Computed values

Crystal; Symmetry; Case; Functional; Remark; Result; experiment
potassium copper zirconium sulfide KCuZrS3; Cmcm, orthorhombic; -; r2SCAN+rVV10; -; magnetic moment per atom 0.00 Bohr magnetons per atom; -
copper cadmium gallium selenide CuCd2GaSe4; I-42m, tetragonal; -; hybrid DFT (HSE06); -; "computed min. direct gap 1.32 eV; computed E_g^SOC 1.22 eV"; -
tin molybdenum fluoride SnMoF5; C2/c, monoclinic; -; r2SCAN+U; -; enthalpy of formation -2.61 eV atom⁻¹; -
tetragonal indium sulphide; -; -; the study of doping limits (r2SCAN, against HSE06's band edges); -; "E_C − E_F at the n-type doping limit -0.45 eV; Fermi-level limit for hole doping, measured upward from the top of the valence band 1.07 eV; higher of the two doping limits, each measured into the gap from its band edge 1.07 eV"; -
WCo7; P-6m2; (0001) surface; RPBE; -; "E_ads(H) from RPBE -0.51 eV; E_ads(S) from RPBE -1.96 eV; ΔE_H* − ΔE_S* (RPBE) 1.45 eV"; -
monoclinic gallia; -; Ni atom occupying a Ga lattice site (NiGa); the study of a defect (r2SCAN, along one configuration coordinate); -; "full width at half height of the defect luminescence band at 300 K 0.60 eV; defect Huang-Rhys factor S 13.3"; -
Zr5Sn2C3; R-3m; -; DFT (r2SCAN); -; "volumetric mass density 7.09 g/cc; E_compound − E_competing phases -2 meV atom⁻¹; cohesive energy 6.69 eV atom⁻¹; DOS(E_F) 0.27 per eV per atom"; -
ordered AuCd0.5Zn0.5; P4/mmm, tetragonal; neutral Zn vacancy (VZn); DFT (r2SCAN); -; change in net spin moment caused by a single vacancy 0.00 μ_B; -
Mn-Fe compound Mn3Fe2; R-3m, rhombohedral; (20-25) facet; DFT (r2SCAN); -; surface formation energy 1.78 J m⁻²; -
barium manganese gallium fluoride BaMnGaF7; C2/c, monoclinic; -; hybrid DFT (HSE06); -; "computed min. direct gap 5.26 eV; computed E_g^SOC 5.21 eV"; -
Mn3WSe6; R3; -; DFT (r2SCAN); -; "maximum on-site magnetic moment 4.19 μ_B; spontaneous magnetization 0.27 T; magnitude of the spin polarization at the Fermi level 99 %; ferromagnetic stabilization energy relative to the lowest competing magnetic order -23 meV per magnetic atom"; -
YbAB; R32, rhombohedral; -; DFT (r2SCAN); -; enthalpy of formation -3.02 eV atom⁻¹; -
tin(IV) selenide; I4/mcm, tetragonal; (112) facet; r2SCAN+rVV10; -; surface formation energy 0.27 J m⁻²; -
Sn2Si2O7; P-1; -; G₀W₀@r2SCAN; -; computed G0W0 band gap 5.12 eV; -
zircon-type yttrium orthoarsenate; -; -; DFT (r2SCAN); without LO-TO splitting; highest-frequency Γ mode without LO–TO splitting 887 cm-1; highest zone-centre phonon = 888 cm⁻¹ (powder, Raman)
RuCeAsN; P4/nmm, tetragonal; -; r2SCAN+rVV10; -; "volumetric mass density 8.13 g/cc; E_compound − E_competing phases -93 meV atom⁻¹; cohesive energy 5.91 eV atom⁻¹; DOS(E_F) 0.32 per eV per atom"; -